Simulation summary

Calculations on Lu₃ScSe₃O₄ (Amm2) with PBEsol (remark: doubtful) yield a n_avg (long-wavelength limit, mean over directions) of 4.621.
With PBEsol, we obtain for chalcopyrite magnesium silicon phosphide (I-42d) ([110] axis strained uniaxially by +2%) a mean atomic volume of 20.8 Å3/atom. In the lab, unstrained MgSiP2 (I-42d) shows a volume of 20.65 Å³/atom (diffraction).
Calculations on Sn₃PbSi₂ (Imm2) (+2.4% (100) biaxial strain) with r2SCAN yield a density of states within about 0.2 eV of the Fermi energy of 0.103 states/eV per atom, a strain-induced change in total energy of 10.64 meV/atom and a mean in-plane normal stress in the tension-positive convention of 2.184 GPa.
Calculations on Cr2NiPtN (P4/mmm) with HSE06 yield a mean atomic volume of 12.4 Å3/atom.
Calculations on EuZnSi (P6₃/mmc) with HSE06 (remark: without LO-TO splitting) yield a highest-frequency Γ mode without LO–TO splitting of 300 1/cm.
With HSE06, we obtain for La4O (Pm-3m) a calculated band gap Eg of 0.00 eV.
With LDA, we obtain for LaRhPdAu (Pmmm) a mean atomic volume of 17.9 Å3/atom.
With PBEsol, we obtain for Ce₃CrN (Pm-3m) a lowest q = 0 optical phonon frequency ν_opt (minus sign if imaginary) of 55.39 1/cm.
With HSE06, we obtain for CoSnO₂ (P6₃/mmc) a formation enthalpy of -1.01 eV/atom.
Calculations on ordered Ca₀.₅Sr₀.₅F (R-3m) with r²SCAN+rVV10 yield a mean atomic volume of 22.0 Å3/atom.
With sX-LDA, we obtain for RuAlCl₆ (R-3m) ([0001] axis strained uniaxially by -2%) (remark: not the ground state) a max. atomic spin moment ms of 0.973 μ_B.
With PBEsol, we obtain for hexagonal Sc₃In (P6₃/mmc) (remark: doubtful) a phonon contribution to the basal-plane electrical resistivity at 300 K of 109.6 μΩ·cm, a ρph(300 K) along c of 119.5 μΩ·cm, a dimensionless electron–phonon coupling λel-ph of 0.732 and an electronic mean free path ℓ at 300 K of 1.411 nm.